{"formula": "V3GaC", "sg": "Cmcm", "case": "at 3 GPa", "xc": "rSCAN", "density of states within about 0.2 eV of the Fermi level [states/eV per atom]": 0.565}
{"formula": "La2TeS", "sg": "R-3m", "xc": "PBEsol+U", "density of states within about 0.2 eV of the Fermi level [states/eV per atom]": 0.390, "mean Fermi velocity [10⁵ m/s]": 3.840}
{"formula": "Fe4Co4PtNi", "sg": "Amm2", "case": "at 15 GPa", "xc": "r2SCAN", "density of states within about 0.2 eV of the Fermi level [states/eV per atom]": 0.679, "spin polarisation near the Fermi level [%]": -67.13, "largest spin moment on one atom [μB]": 2.883}
{"formula": "Sc3CoPb3Ge2", "sg": "P-62m", "case": "on the lattice of Sc3CoGa3Ge2", "xc": "HSE06", "density of states within about 0.2 eV of the Fermi level [states/eV per atom]": 0.444}
{"formula": "TiNi3Au2", "sg": "Cmmm", "case": "on the lattice of TiPd3Au2", "xc": "r2SCAN", "density of states within about 0.2 eV of the Fermi level [states/eV per atom]": 0.601}
{"formula": "trigonal intermetallic Fe3Co2Ni", "sg": "P-3m1, trigonal", "xc": "AM05", "density of states within about 0.2 eV of the Fermi level [states/eV per atom]": 1.213, "spin polarisation near the Fermi level [%]": -74.50, "largest spin moment on one atom [μB]": 2.798}
{"formula": "Mg3Lu4Al", "sg": "P4/mmm", "xc": "EV93", "density of states within about 0.2 eV of the Fermi level [states/eV per atom]": 0.749}
{"formula": "rhombohedral Sb2 Se3", "sg": "R-3m, rhombohedral", "case": "at 2 gigapascals", "xc": "LAK", "remark": "doubtful", "density of states within about 0.2 eV of the Fermi level [states/eV per atom]": 0.417}
{"formula": "TiMnSe4", "sg": "C2/m", "xc": "LDA", "density of states within about 0.2 eV of the Fermi level [states/eV per atom]": 0.480, "spin polarisation near the Fermi level [%]": -16.24, "largest spin moment on one atom [μB]": 2.705}
{"formula": "Ag2CuSn2", "sg": "I4/mmm", "xc": "r2SCAN", "density of states within about 0.2 eV of the Fermi level [states/eV per atom]": 0.344}
{"formula": "orthorhombic intermetallic CaScIrPt", "sg": "Amm2, orthorhombic", "xc": "PBEsol", "remark": "doubtful", "density of states within about 0.2 eV of the Fermi level [states/eV per atom]": 0.390, "mean Fermi velocity [10⁵ m/s]": 4.645}
{"formula": "Ni2CuSn", "sg": "Fm-3m", "case": "+1% uniaxial strain along [110]", "xc": "HSE03", "density of states within about 0.2 eV of the Fermi level [states/eV per atom]": 0.394, "mean Fermi velocity [10⁵ m/s]": 8.538, "energy relative to the unstrained cell [meV/atom]": 0.421, "uniaxial stress, positive in tension [GPa]": 0.685}
{"formula": "SrLaZn2Si2", "sg": "P-3m1", "case": "+1.5% biaxial strain in the (0001) plane", "xc": "HSE06", "density of states within about 0.2 eV of the Fermi level [states/eV per atom]": 0.317}
{"formula": "cubic cobalt iron silicide (Co2FeSi)", "sg": "Fm-3m, cubic", "xc": "PBEsol+SOC", "density of states within about 0.2 eV of the Fermi level [states/eV per atom]": 1.186, "largest spin moment on one atom [μB]": 2.664, "largest orbital moment on one atom, in size [μB]": 0.068, "experimental value": "ordered moment 2.6 μB (L2_1 full Heusler, for Fe, 300 K, XMCD at L2)"}
{"formula": "AuNi4In", "sg": "P-6m2", "xc": "r2SCAN", "density of states within about 0.2 eV of the Fermi level [states/eV per atom]": 0.907}
{"formula": "tetragonal molybdenum aluminum carbide (Mo6Al2C)", "sg": "I4/mmm, tetragonal", "xc": "r2SCAN", "density of states within about 0.2 eV of the Fermi level [states/eV per atom]": 0.760}
{"formula": "TiPd3", "sg": "Pmmn", "xc": "LDA", "remark": "doubtful: the average over energy may be far from the value at the Fermi level itself, and can even change the other way", "density of states within about 0.2 eV of the Fermi level [states/eV per atom]": 0.495}
{"formula": "orthorhombic intermetallic BaMg2Pd", "sg": "Cmcm, orthorhombic", "xc": "LDA", "remark": "doubtful: the k-mesh, or the interpolation on it, may be too coarse", "density of states within about 0.2 eV of the Fermi level [states/eV per atom]": 0.595}
{"formula": "monoclinic intermetallic CrRu2Rh6", "sg": "C2/m, monoclinic", "case": "(001) plane strained biaxially by +2.4%", "xc": "r2SCAN+rVV10", "density of states within about 0.2 eV of the Fermi level [states/eV per atom]": 1.102, "energy relative to the unstrained cell [meV/atom]": 26.81, "mean in-plane stress, positive in tension [GPa]": 12.51}
{"formula": "orthorhombic intermetallic Ag2Al", "sg": "Pmmn, orthorhombic", "case": "-1.5% (001) biaxial strain, out-of-plane dimension fixed", "xc": "MS0", "density of states within about 0.2 eV of the Fermi level [states/eV per atom]": 0.305}
{"formula": "orthorhombic intermetallic V2IrRh", "sg": "Cmmm, orthorhombic", "case": "shear strain of +1.8% between the [100] and [001] directions", "xc": "HSE06", "density of states within about 0.2 eV of the Fermi level [states/eV per atom]": 0.226}
{"formula": "Ge1 Se1 Te1", "case": "isolated sheet, +0.5% equibiaxial in-plane strain", "xc": "r2SCAN", "density of states within about 0.2 eV of the Fermi level [states/eV per atom]": 0.442, "energy relative to the unstrained cell [meV/atom]": 0.407, "mean in-plane stress, positive in tension [N/m]": 0.421}
{"formula": "tetragonal lead platinum nitride (PbPtN)", "sg": "P4_2/mmc, tetragonal", "xc": "LAK", "density of states within about 0.2 eV of the Fermi level [states/eV per atom]": 0.330}
{"formula": "tetragonal lutetium scandium indium nitride (Lu2ScInN)", "sg": "P4/mmm, tetragonal", "xc": "r2SCAN", "density of states within about 0.2 eV of the Fermi level [states/eV per atom]": 0.423, "shear modulus (Hill average) [GPa]": 81.16, "Young's modulus (Hill average) [GPa]": 193.6, "elastic constant C11 [GPa]": 219.8, "elastic constant C12 [GPa]": 43.42, "elastic constant C13 [GPa]": 53.70}
{"formula": "tetragonal lanthanum ruthenium silicide (LaRu2Si2)", "sg": "I4/mmm, tetragonal", "xc": "PBEsol", "density of states within about 0.2 eV of the Fermi level [states/eV per atom]": 0.439}
{"formula": "trigonal intermetallic Ti3MoAl2", "sg": "P-3m1, trigonal", "case": "+1.5% axial strain in the [0001] direction", "xc": "MS-B86bl", "remark": "doubtful: the average over energy may be far from the value at the Fermi level itself, and can even change the other way", "density of states within about 0.2 eV of the Fermi level [states/eV per atom]": 0.419}
{"formula": "tetragonal intermetallic CoNi2Ga", "sg": "P4/mmm, tetragonal", "xc": "AM05", "density of states within about 0.2 eV of the Fermi level [states/eV per atom]": 1.152, "mean Fermi velocity [10⁵ m/s]": 2.027, "spin polarisation near the Fermi level [%]": -61.04, "largest spin moment on one atom [μB]": 1.100}
{"formula": "tetragonal intermetallic MnFe2Ga", "sg": "P4/mmm, tetragonal", "xc": "PBEsol", "density of states within about 0.2 eV of the Fermi level [states/eV per atom]": 0.864, "mean Fermi velocity [10⁵ m/s]": 2.706, "spin polarisation near the Fermi level [%]": 16.79, "largest spin moment on one atom [μB]": 2.127, "magnetocrystalline anisotropy (positive for an easy axis) [meV/atom]": 0.007, "magnetocrystalline anisotropy per volume (positive for an easy axis) [MJ/m³]": 0.095}
{"formula": "La4GeTeSe2", "sg": "I4/mmm", "case": "on the lattice of La4SnTeSe2", "xc": "PBEsol", "density of states within about 0.2 eV of the Fermi level [states/eV per atom]": 0.452}
{"formula": "rhombohedral strontium bismuth oxide (Sr3BiO6)", "sg": "R-3, rhombohedral", "xc": "r2SCAN+D3(BJ)", "remark": "doubtful: the average over energy may be far from the value at the Fermi level itself, and can even change the other way", "density of states within about 0.2 eV of the Fermi level [states/eV per atom]": 1.183}
{"formula": "tetragonal intermetallic NiCo6In", "sg": "P4/mmm, tetragonal", "xc": "PBEsol", "density of states within about 0.2 eV of the Fermi level [states/eV per atom]": 1.474, "spin polarisation near the Fermi level [%]": -71.93, "largest spin moment on one atom [μB]": 1.694, "magnetocrystalline anisotropy (positive for an easy axis) [meV/atom]": 0.017, "magnetocrystalline anisotropy per volume (positive for an easy axis) [MJ/m³]": 0.235, "orbital moment of the most magnetic element [μB]": 0.079}
{"formula": "Ta2Co2Al", "sg": "P4/mbm", "case": "-1.5% biaxial strain in the (001) plane", "xc": "LDA", "density of states within about 0.2 eV of the Fermi level [states/eV per atom]": 0.601, "mean in-plane stress, positive in tension [GPa]": -4.183}